Simulation summary

| Crystal | Symmetry | System | Functional | Remark | Result | experiment |
|---|---|---|---|---|---|---|
| orthorhombic In2Ir | #70 | +0.8% (010) biaxial strain | DFT-PBE | - | longest distance from Ir to its first shell of neighbours 2.887 Å; strain normal to the (010) plane -0.735 % | - |
| Cs2Mg3N2Se | P6/mmm | - | MACE-MPA-0 (machine-learned potential) | without LO-TO splitting | top optical phonon 832 cm⁻¹ | - |
| AlNb2C MAX phase | - | at 3 GPa | DFT-PBEsol | - | density of states within about 0.2 eV of the Fermi level 0.395 states/eV per atom | - |
| NaLiB2Br8 | Amm2 | - | PET-MAD-S 1.6 (machine-learned potential) | - | volume 32.2 Å³ per atom | - |
| CoAl | P213 | +1.2% biaxial strain in the (111) plane | PET-OMat-S (machine-learned potential) | - | volume 12.3 Å³ per atom | - |
| rhombohedral ordered Sn0.125Si0.375Ge0.5 | #160 | -2.4% (10-10) biaxial strain | GFN1-xTB (tight binding) | - | volume 23.6 Å³ per atom | - |
| Pd2GeSi | P4/mmm | at 8 GPa | DFT-PBE | - | lattice constant a 3.014 Å; lattice constant c 6.396 Å; density 8.963 g/cm³; mean distance to the nearest neighbour 2.612 Å; mean distance from the Pd site to its 12 nearest neighbours 2.768 Å | - |
| wurtzite InN | - | - | DFT-PBEsol | - | bulk modulus 138 GPa | bulk modulus = 144 GPa (wurtzite, X-ray diffraction) |
| rhombohedral GeSb2Te4 | #166 | +1% [1-100] uniaxial strain | DFT-PBEsol | - | lattice constant a 4.272 Å; lattice constant c 38.71 Å; density 6.781 g/cm³; mean distance to the nearest neighbour 2.973 Å; shortest distance from Te to its first shell of neighbours 2.933 Å; longest distance from Te to its first shell of neighbours 3.245 Å | unstrained GeSb2Te4 (R-3m): a = 4.25, c = 41 Å (selected-area electron diffraction); unstrained GeSb2Te4 (stable, layered, R-3m): density = 6.467 g/cm³ (calculated from lattice parameters) |
| NbRe3 | P4/mmm | - | DFT-PBEsol | - | volume 15.2 Å³ per atom | - |
| half-Heusler CoTiSb | #216 | at 6 GPa | LDA+U+SOC | without LO-TO splitting | top optical phonon 284 cm⁻¹ | CoTiSb (half-Heusler, F-43m) at ambient pressure: highest zone-centre phonon = 264 cm⁻¹ (300 K, Raman spectroscopy) |
| trigonal Zr7VN8 | #164 | - | DFT-PBEsol | - | density of states within about 0.4 eV of the Fermi level 0.369 states/eV per atom; spin polarisation near the Fermi level 15.76 %; largest spin moment on one atom 1.531 μB | - |